First-principles data

* In2Al3P2As3 (space group #160): DFT-LDA cell volume per atom 23.5 A^3/atom
* SrPdAl3 (space group #107), +1.12% [001]/[110] shear strain: GGA-PBEsol calculated band gap 0.00 eV
* Zn4AsPN6 (space group Cm): vdW-DF-cx (remark: doubtful: it includes the strain energy of another functional's geometry) formation energy per atom -0.25 eV atom⁻¹
* ScAsSe (space group #139): GGA-PBEsol Voigt–Reuss–Hill shear modulus 54.09 GPa, Hill-averaged Young's modulus 135.7 GPa, elastic stiffness constant C11 167.8 GPa, elastic stiffness constant C12 87.25 GPa, elastic stiffness constant C13 40.91 GPa, elastic stiffness constant C33 160.0 GPa
* Pb4Cd2SnTe7 (space group #160): HISS calculated E_g (direct) 1.045 eV
* Rh3PdGa2 (space group #10): GGA-PBEsol (remark: without LO-TO splitting) maximum zone-center phonon frequency (no LO-TO splitting) 266 cm-1
* Mn2Fe3 (space group #69), external pressure of 3 GPa: GGA-PBEsol density of states within about 0.2 eV of the Fermi energy 1.323 states/eV per atom, near-E_F spin polarization 45.15 %, max. atomic spin moment m_s 2.207 μ_B
* GeSn2Te2Se (space group C2): GGA-PBEsol calculated band gap 0.00 eV
* Nb3W4Mo (space group #123): HSE06 hybrid DFT calculated band gap 0.00 eV
* Ba2CaWO6 (barium calcium tungstate) (space group #12): r2SCAN meta-GGA cell volume per atom 14.8 A^3/atom; vs expt.: Ba2CaWO6 (I4/m): volume = 14.76 Å³/atom (diffraction)
* MnGaF6 (space group R-3): r2SCAN meta-GGA min. optical phonon freq. at Γ (imag. as negative) -1400 cm-1
* Ba2NI (space group P63/mmc), at 0.5 GPa: TPSS calculated E_g (direct) 1.226 eV